In the lab, unstrained SiC (β (cubic, 3C), F-43m) shows a band gap of 2.3 eV. Calculations on 3C-SiC in F-43m (+3% uniaxial strain along [110], other dimensions held) with LDA (VWN) yield a calculated energy gap of 1.11 eV. With HSE06@PBE, we obtain for NaAgClBr in R3m (-1.5% biaxial strain in the (0001) plane) a calculated energy gap of 3.63 eV. With GLLB-SC, we obtain for a sheet of Sn4S3Se (+1.5% biaxial strain in its plane) a calculated energy gap of 1.71 eV. With HSE06 hybrid DFT, we obtain for Ge₂Y₂Te₅ in P-3m1 a calculated energy gap of 1.32 eV. With r2SCAN0, we obtain for Bi₂LaLi₃ in P-3m1 (+2% (0001) biaxial strain) a calculated energy gap of 1.06 eV. With DFT (PBE), we obtain for Hf2ZrNbS8 in P-4m2 a calculated energy gap of 0.00 eV. With DFT (PBE), we obtain for Si₅C₃Ge₂ in R3m (+3% (0001) biaxial strain) a calculated energy gap of 0.00 eV. Calculations on In₆IrSi₂O₈ in Fm-3m (-2.4% (001) biaxial strain) with revTPSS yield a calculated energy gap of 0.00 eV. With DFT (PBE), we obtain for Sn₃Si in R3m a calculated energy gap of 0.00 eV. Calculations on CdHgSeTe in Pmm2 with HSE06 hybrid DFT yield a calculated energy gap of 0.49 eV. Calculations on W2MoO9 in P-3m1 (+3% biaxial strain in the (0001) plane) with HSE06@PBE yield a calculated energy gap of 1.83 eV. Calculations on BiSbSe3 in Pnma with DFT-LDA yield a calculated energy gap of 0.65 eV. Calculations on In2GaAlO6 in Cm (-2% biaxial strain in the (001) plane) with DFT (PBEsol) yield a calculated energy gap of 1.79 eV. Experimentally, Mg0.5Zn0.5O (alloy) has a band gap of 4.5 eV (film, metastable solid solution). With PBE0@PBE, we obtain for ZnMgO₂ in R-3m (-1.2% [0001] uniaxial strain) a calculated energy gap of 4.95 eV. Calculations on LaCa₂CP in P4mm with LAK yield a calculated energy gap of 0.19 eV. In experiments on unstrained GeO2 (rutile, P42/mnm), the band gap is 4.6 eV. With HSE06@PBE, we obtain for rutile GeO2 in P42/mnm (+1% biaxial strain in the (001) plane, other dimensions held) a calculated energy gap of 3.20 eV. Experiment gives unstrained V2Ta (C-15, Fd-3m) a band gap of 0 eV (a metal, no gap). With vdW-DF2, we obtain for C15 V₂Ta in Fd-3m (-3% (001) biaxial strain) a calculated energy gap of 0.00 eV. Calculations on an atomically thin sheet of GeSb₂S₄ with PBE0@PBE yield a calculated energy gap of 1.10 eV. Calculations on Zn₂Cd₂S₃Se in P3m1 with HSE06@PBE yield a calculated energy gap of 1.72 eV. Calculations on Ti2Pt2GeSi in R3m with rSCAN yield a calculated energy gap of 1.06 eV. Measurements on unstrained CuGaS2 (chalcopyrite, I-42d) find a band gap of 2.43 eV (300 K). With LDA (VWN), we obtain for CuGaS2 in P4/mmm (-0.8% uniaxial strain along [001]) a calculated energy gap of 0.00 eV. Calculations on rhombohedral potassium niobate in R3m (-1% (0001) biaxial strain) with HSE06 hybrid DFT yield a calculated energy gap of 3.89 eV. Calculations on Ga₂InScO₆ in P-3m1 (-3% equibiaxial strain in (10-10), other strain components zero) with HSE06 hybrid DFT yield a calculated energy gap of 4.26 eV. Calculations on CoCaSi₂O₆ in C2/c (+2% [010] uniaxial strain) with r2SCAN meta-GGA (remark: doubtful: the gap is so narrow that the bands may be crossed or inverted) yield a calculated energy gap of 0.14 eV. Calculations on ZrHfGe₂O₈ in I-4 (-3% (001) biaxial strain) with DFT (PBEsol) yield a calculated energy gap of 4.19 eV. Experiment gives Ag2O (Pn-3m) a band gap of 1.4 eV. Calculations on cubic silver oxide with DFT (PBE) (remark: doubtful: so small a gap may close between the k-points) yield a calculated energy gap of 0.05 eV. In experiments on V (Im-3m) at ambient pressure, the band gap is 0 eV (a metal, no gap). With PW91, we obtain for V in Im-3m (at 20 GPa) a calculated energy gap of 0.00 eV. Calculations on NbMoCN in P3m1 (+0.5% uniaxial strain along [0001]) with LAK yield a calculated energy gap of 0.00 eV. With DFT-LDA, we obtain for Cs₆OCl₄ in R-3c (-1% (0001) biaxial strain) a calculated energy gap of 1.87 eV. With r2SCAN meta-GGA, we obtain for VW₃S₄Te₄ in Pm a calculated energy gap of 0.00 eV. With DFT (PBEsol), we obtain for Co4Ag in C2 (+4.5% shear strain between [100] and [010]) a calculated energy gap of 0.00 eV. When Si3N4 (amorphous) is measured, the band gap is 5.0 eV (stoichiometric). With AM05, we obtain for beta-silicon nitride in P6₃/m a calculated energy gap of 4.16 eV.